First-principles data

[DFT (LDA)] rock-salt ScS (Fm-3m): E_f = -2.2 eV atom⁻¹ [experiment: formation enthalpy = -413 kJ/mol (powder, 298 K, mass-loss Knudsen effusion)]
[PBE+U] Gd2Fe17C (C2/m): E_f = 0.0 eV atom⁻¹
[AM05] Ga3P2Sb (P3m1): E_f = -0.2 eV atom⁻¹
[revPBE] LiAgB2C2 (P-3m1) (remark: doubtful: it includes the strain energy of another functional's geometry): E_f = 0.0 eV atom⁻¹
[PET-OMat-S+D3(BJ) (machine-learned potential)] Cs2PbSnI6 (P4/m): E_f = -1.3 eV atom⁻¹
[PET-MAD-S 1.6 (machine-learned potential)] Cs2FBr (P4/mmm): E_f = -2.4 eV atom⁻¹
[DFT (r2SCAN)] ordered InP0.5Sb0.5 (P3m1): E_f = -0.2 eV atom⁻¹
[DFT-PBEsol] Ba3Zr2SnO9 (Cmmm) (remark: doubtful: it includes the strain energy of another functional's geometry): E_f = -3.1 eV atom⁻¹
[DFT (r2SCAN)] IrPt7Si8 (Pm): E_f = -0.7 eV atom⁻¹
[DFT-PBEsol] LaCu2Ge2 (I4/mmm): E_f = -0.6 eV atom⁻¹
[DFT-PBEsol] Li3CaGaTe4 (P-43m): E_f = -0.7 eV atom⁻¹
[RPBE] LaYTi2Se6 (Fm-3m): E_f = -1.1 eV atom⁻¹
[SevenNet-0 (machine-learned potential)] Mo3NbS4Se4 (P3m1) (remark: doubtful: it includes the strain energy of another functional's geometry): E_f = -0.8 eV atom⁻¹
[DFT (LDA)] ZrPtGe (F-43m): E_f = -1.0 eV atom⁻¹
[DFT-PBE] alpha-TiO (remark: doubtful: it includes the strain energy of another functional's geometry): E_f = -2.6 eV atom⁻¹ [experiment: formation enthalpy = -542.7 kJ/mol (monoclinic, 298 K)]
[DFT-PBEsol] InGaNAs (P3m1): E_f = -0.1 eV atom⁻¹
[DFT-PBEsol] CaPbAl4Te8 (P422) (remark: doubtful: it includes the strain energy of another functional's geometry): E_f = -0.6 eV atom⁻¹
[DFT-PBEsol] Zr3Si3N8 (C2): E_f = -1.3 eV atom⁻¹
[DFT (r2SCAN)] LaGdCuO4 (Cmcm) (remark: doubtful: it includes the strain energy of another functional's geometry): E_f = -2.9 eV atom⁻¹
[PBE+D3(BJ)] WSe3 (Pm-3m): E_f = 0.3 eV atom⁻¹
[SevenNet-0 (machine-learned potential)] Fe6GaSn (P4/mmm): E_f = -0.1 eV atom⁻¹
[MACE-MPA-0 (machine-learned potential)] In3GaP4 (Pmm2): E_f = -0.3 eV atom⁻¹
[MACE-MPA-0 (machine-learned potential)] LaGe2TaO6 (P4/mmm): E_f = -1.7 eV atom⁻¹
[SevenNet-l3i5 (machine-learned potential)] Zr3Ti3In2C2 (Pmmm): E_f = -0.6 eV atom⁻¹
[DFT-PBEsol] Hf2ZrTiN4 (P2/m): E_f = -1.9 eV atom⁻¹
[DFT-PBEsol] CdSnS2 (I4/mcm): E_f = 0.0 eV atom⁻¹
[DFT-PBE] AlGa3P3As (Cm): E_f = -0.4 eV atom⁻¹
[SevenNet-0 (machine-learned potential)] KLaSn2O6 (I-42m): E_f = -2.1 eV atom⁻¹
[DFT-PBEsol] Zr3NbTi4Si8 (Pmm2) (remark: doubtful: it includes the strain energy of another functional's geometry): E_f = -0.6 eV atom⁻¹
[LAK] PbMg5S3Se3 (Cm) (remark: doubtful: it includes the strain energy of another functional's geometry): E_f = -1.4 eV atom⁻¹
[PET-OMat-S (machine-learned potential)] MnPS3 (C2/m) (remark: doubtful: it includes the strain energy of another functional's geometry): E_f = -0.4 eV atom⁻¹
[AM05] Na3Ag2Cl5 (C2/m): E_f = -1.3 eV atom⁻¹